First-principles data

Compound & Space group & System & lab value & Method & Volume per atom [Å³/atom] \\
\hline
FeCo & R3̄m, No. 166 & - & FeCo (Pm-3m): volume = 11.66 Å³/atom (diffraction) & DFT (PBE) & 11.4 \\
Ga₄Nb₃Ta₃ & Amm2, No. 38 & - & - & DFT (PBE) & 16.9 \\
Sn₂Cu₃Ag₃ & Pm, No. 6 & -0.75% uniaxial strain along [010] & - & DFT-LDA & 15.5 \\
PdPt₃Fe₄ & Cmmm, No. 65 & - & - & DFT (PBE) & 13.9 \\
PdNi3Si4 & Pm & +3% biaxial strain in the (001) plane & - & PET-OMat-S (machine-learned potential) & 13.2 \\
Al₂CoRh & P4/mmm, No. 123 & - & - & DFT (PBEsol) & 12.2 \\
Sn & P6₃/mmc, No. 194 & - & Sn (I41/amd): volume = 27.05 Å³/atom (diffraction) & GFN1-xTB (tight binding) & 34.5 \\
beta-Ta & P4₂/mnm, No. 136 & - & Ta (P-421m): volume = 18.44 Å³/atom (295 K, diffraction) & DFT (PBEsol) & 18.0 \\
fluorite-type CoSi₂ & Fm3̄m, No. 225 & - & volume = 12.87 Å³/atom (diffraction) & MACE-MPA-0 (machine-learned potential) & 13.0 \\
YInB₂N₄ & Pmm2, No. 25 & - & - & PET-OMAD-S (machine-learned potential) & 10.8 \\
Fe₂KAs₂ & I4/mmm, No. 139 & -0.5% uniaxial strain along [100] & - & DFT (PBEsol) & 18.8 \\
AlGa₂InO₆ & Cm, No. 8 & +1.5% biaxial strain in the (100) plane & - & DFT (PBE) & 11.8 \\
L12 FePd₃ & - & +2.4% biaxial strain in the (001) plane & - & DFT (PBE) & 14.9 \\
cubic TiSrO₃ & - & -1.5% uniaxial strain along [111] & unstrained TiSrO3 (Pm-3m): volume = 11.91 Å³/atom (diffraction) & DFT (PBE) & 12.1 \\
La₃BaSb₃S & P6̄m2, No. 187 & - & - & DFT (PBE) & 40.1 \\
GaVO4 & Cmmm & - & - & DFT-LDA & 9.6 \\